First-principles data

When TaCu2Al5 (I4/mmm) is calculated with MACE-MPA-0 (machine-learned potential) (remark: without LO-TO splitting), the highest-frequency Γ mode without LO–TO splitting is 330 cm⁻¹.
When trigonal In₂Au₂Sb (P3m1, No. 156) (at 3 GPa) is calculated with HSE06, the N(E) within ~0.2 eV of E_F is 0.319 states/eV per atom.
When Co2B (I4/mcm) (+0.5% uniaxial strain along [110]) is calculated with optB86b-vdW, the N(E) within ~0.2 eV of E_F is 1.075 states/eV per atom, the spin polarization near E_F is -49.34 % and the largest local spin magnetic moment μ_spin is 0.888 Bohr magnetons. When unstrained Co2B (tetragonal CuAl2-type, I4/mcm) is measured, the ordered moment is 0.8 μB (for Co).
When TaMoS2Se2 (R3m) is calculated with rMS-RPBEl, the calculated energy gap is 0.00 eV.
When orthorhombic HfSc₃N₄ (Cmmm, No. 65) is calculated with LAK, the N(E) within ~0.2 eV of E_F is 0.137 states/eV per atom.
When a 2D slab of YTeCl is calculated with HSE06, the calculated energy gap is 2.67 eV.
We ran r2SCAN on CoNiCuAl2 (P3m1) (at 9 GPa) and found that its (V − V_0)/V_0 is -5.192 %.
We ran GFN1-xTB (tight binding) on diamond cubic Si (Fd-3m) and found that its modulus of rigidity (Hill average) is 47.01 GPa, its Young's modulus E in the Hill approximation is 118.9 GPa, its elastic stiffness c11 is 129.3 GPa, its elastic stiffness c12 is 61.37 GPa, its elastic stiffness c44 is 58.43 GPa and its Hill-averaged Poisson ratio is 0.264. When it is measured, the shear modulus is 63.7 GPa (diamond cubic, 300 K, square root of c44(c11-c12)/2 from single-crystal constants), the Young's modulus is 160 GPa (diamond), the C11 is 165.64 GPa (diamond, single crystal), the C12 is 63.9 GPa (diamond, single crystal, pure), the C44 is 79.51 GPa (300 K) and the Poisson's ratio is 0.22 (diamond, single crystal).
When tetragonal AlScAgLiS₄ (I4̄, No. 82) (on the lattice of LiAgAlGaS4) is calculated with DD-r2SCANH, the calculated direct gap E_g,dir is 4.334 eV.
When gamma-germanium nitride (-2.4% biaxial strain in the (110) plane, other dimensions held) is calculated with HSE06, the onset of the high-absorption region (α ≥ 10/μm) is 5.767 eV, the reflectance R at λ = 589 nm is 15.68 %, the 589 nm refractive index is 2.311, the extinction coefficient k at 589 nm is 0.000, the 193 nm refractive index is 2.932 and the extinction coefficient k at 193 nm is 0.324. Measurements on unstrained Ge3N4 (Fd-3m) find a refractive index of 2.4 (Brillouin scattering combined with laser ultrasonics).
When orthorhombic BiIn₃Au₂Cu₁₀ (Pmmm, No. 47) is calculated with MACE-MPA-0 (machine-learned potential), the bulk modulus is 98 GPa.
When CsH3Zn2S2O10 (C2/m) is calculated with r2SCAN, the calculated direct gap E_g,dir is 4.844 eV.
We ran r2SCAN on monoclinic ordered Mg₀.₆Cd₀.₂Hg₀.₂Se₀.₂Te₀.₈ (Cm, No. 8) and found that its elastic-constant Debye temperature T_D is 175.8 K.
When monoclinic RhNiCo₂W₂ (C2, No. 5) (+1.6% biaxial strain in the (001) plane, other dimensions held) is calculated with PET-OMAD-S (machine-learned potential), the E_strained − E_unstrained is 12.43 meV/atom and the average in-plane stress (σ_xx + σ_yy)/2 (tensile > 0) is 9.569 GPa.
We ran PBEsol on Mn2IrCo2PdAl2 (P4mm) and found that its total magnetic moment per atom is 1.15 μB per atom.
We ran HSE06 on CsNa2TaSe3O (Cm) and found that its calculated energy gap is 3.42 eV.
When tetragonal Al₅PBi₂Sb₂ (I4̄m2, No. 119) is calculated with MACE-MPA-0 (machine-learned potential), the mean atomic volume is 29.0 Å³ per atom.
When cubic Ni₅CoS₈ (F4̄3m, No. 216) is calculated with HSE06 (remark: doubtful: it includes the strain energy of another functional's geometry), the E_f is -0.32 eV per atom.
We ran PBEsol on rhombohedral GaCrB₂O₆ (R3̄, No. 148) and found that its unit-cell edge length a is 4.582 Å, its c-axis lattice parameter is 14.17 Å, its mass per unit volume is 4.628 g/cm^3, its mean nearest-neighbour distance is 1.504 Å, its shortest Cr–X distance (X in the first shell) is 1.989 Å and its maximum first-shell Cr–neighbour separation r_max is 1.989 Å.
When trigonal InPd₆Gd₂ (P3̄m1, No. 164) is calculated with PBEsol, the spin polarization near E_F is -3.25 %, the modulus of rigidity (Hill average) is 24.57 GPa, the Young's modulus E in the Hill approximation is 69.00 GPa, the elastic stiffness c11 is 193.2 GPa, the elastic stiffness c12 is 87.75 GPa and the elastic stiffness c13 is 96.52 GPa.
We ran r2SCAN on NaCl-type neptunium nitride and found that its N(E) within ~0.2 eV of E_F is 0.758 states/eV per atom, its average band velocity magnitude at E_F is 2.674 10⁵ m/s, its spin polarization near E_F is 54.26 % and its largest local spin magnetic moment μ_spin is 3.564 Bohr magnetons. As measured, NpN (Fm-3m) has an ordered moment of 1.4 μB (for Np).
We ran PBEsol on monoclinic Sn₂SbTeSe₃ (C2, No. 5) and found that its mean atomic volume is 28.9 Å³ per atom.
When trigonal NiRbO₆I (P312, No. 149) is calculated with PBEsol (remark: doubtful), the ε_s is 8.3.
When tetragonal yttrium oxybromide (YOBr) (P4/nmm, No. 129) is calculated with vdW-DF-cx (remark: doubtful: it relaxed to a cell whose proportions differ from the given one's by over 8%), the calculated energy gap is 4.29 eV.
When trigonal NbHfCS (P3m1, No. 156) is calculated with MACE-MPA-0 (machine-learned potential), the mean atomic volume is 14.3 Å³ per atom.
We ran PBEsol on cubic AlPtCoTi (F4̄3m, No. 216) and found that its reflectance R at λ = 589 nm is 48.93 %, its 589 nm refractive index is 3.989, its extinction coefficient k at 589 nm is 2.520, its 193 nm refractive index is 1.943 and its extinction coefficient k at 193 nm is 2.210.
We ran PBEsol on trigonal RuAgKCl₆ (P312, No. 149) and found that its largest local spin magnetic moment μ_spin is 1.191 Bohr magnetons.
When SnSTe (P2/m) is calculated with rVV10, the N(E) within ~0.2 eV of E_F is 0.288 states/eV per atom.
When cubic ordered Mg₂Si₀.₅Ge₀.₅O₄ (F4̄3m, No. 216) (-0.75% biaxial strain in the (001) plane) is calculated with PBEsol, the E_strained − E_unstrained is 1.291 meV/atom and the average in-plane stress (σ_xx + σ_yy)/2 (tensile > 0) is -2.555 GPa.
We ran PBEsol on tetragonal PbAlMn (P4/nmm, No. 129) (on the lattice of MnAlGe) (remark: doubtful) and found that its magnetocrystalline anisotropy energy (MAE, easy axis positive) is 0.194 meV/atom and its K_MCA (> 0 for an easy axis) is 2.166 MJ/m³.
We ran r2SCAN on SrMg2Sb2O8 (P-3) (remark: doubtful: two programs disagree under PBEsol) and found that its c-axis lattice parameter is 8.033 Å and its Sb-site bond length averaged over the 4 nearest neighbours is 1.879 Å.
When hexagonal AlAgNb₄C₂ (P6̄m2, No. 187) is calculated with r2SCAN, the calculated energy gap is 0.00 eV.